Q: What does DFT-PBEsol give for substitutional Ta on the Nb site in niobium vanadium nitride (NbVN2) in P-6m2, no. 187 (with 11.1% tantalum)?
A: The density of states within about 0.4 eV of the Fermi level is 0.216 states/eV per atom.

Task: estimate the DFT (LDA) result for the (11-20) facet of Co-Al compound CoAl in P-6m2, no. 187 (t_film = 4.1 Å) (remark: doubtful).
Answer: spin polarisation near the Fermi level -53.81 %

Q: What does HSE06@PBE give for a sheet of W4S7Te in Cm (1 layer)?
A: The computed smallest direct gap is 2.342 eV.

Task: estimate the PW91 result for Nb8C5N in Cmmm, no. 65 (remark: doubtful: it includes the strain energy of another functional's geometry).
Answer: formation energy -0.69 eV per atom

Q: What does DFT-PBEsol give for a neutral B antisite on the As site (site 2 of 3) in GaB3As3Sb in Pmm2, no. 25 (32 atoms/cell)?
A: The computed gap between filled and empty levels is 0.000 eV.

Task: estimate the DFT-r2SCAN result for the (110) facet of lithium silver germanide (Li2AgGe) in Fm-3m, no. 225 (t_film = 6.6 Å) (remark: doubtful: it includes the strain energy of another functional's geometry).
Answer: surface energy 0.75 J/m²

Q: What does PET-OMat-S (machine-learned potential) give for a neutral Cu interstitial defect in WSeTe in P6_3mc, no. 186 (24-atom cell, μi = μi(pure element)) (remark: doubtful: it includes the strain energy of another functional's geometry)?
A: The formation energy is 1.64 eV.

Task: estimate the PET-OMAD-S (machine-learned potential) result for W3NbSe3S5 in Pm, no. 6 (remark: doubtful: it includes the strain energy of another functional's geometry).
Answer: formation energy -0.69 eV per atom

Task: estimate the DFT (LDA) result for substitutional Si on the Ga site in indium gallium aluminum arsenide (In2GaAlAs4) in R3m, no. 160 (1 of 4 replaced).
Answer: substitution energy 1.15 eV

Q: What does non-SCC DFTB (tight binding) give for SiC in C2/m?
A: The volume is 11.6 Å³ per atom.
As measured, SiC (R3m) has a volume of 10.33 Å³/atom (diffraction).

Q: What does DFT-PBEsol give for the In-Ga-Al compound InGaAl6 in Immm, no. 71?
A: The mean distance from In to its 12 nearest neighbours is 2.917 Å.

Task: estimate the DFT-r2SCAN result for the (001) facet of C54-TiSi2 (t_film = 12.7 Å).
Answer: computed band gap 0.00 eV
Measurements on bulk TiSi2 (Fddd) find a band gap of 0 eV (a metal, no gap).